First-principles data

## VOF2 [Pnn2, No. 34]
r²SCAN+rVV10 results
largest spin moment on one atom: 0.816 μB

## GeCu2O4 [Fddd, No. 70]
mBJ results
largest spin moment on one atom: 0.780 μB
measured: GeCu2O4 (I41/amd): ordered moment = 0.89 μB (for Cu, 2 K, neutron powder diffraction)